First-principles data

Within r²SCAN+rVV10, Mg2RhAl3 (space group P63/mmc) is found to have a volume of 17 Å³ per atom.
When MgI2 (P-3m1) is measured, the volume is 34.18 Å³/atom (150 K, diffraction). Within HSE06+D3, MgI2 (space group R-3m) is found to have a volume of 35 Å³ per atom.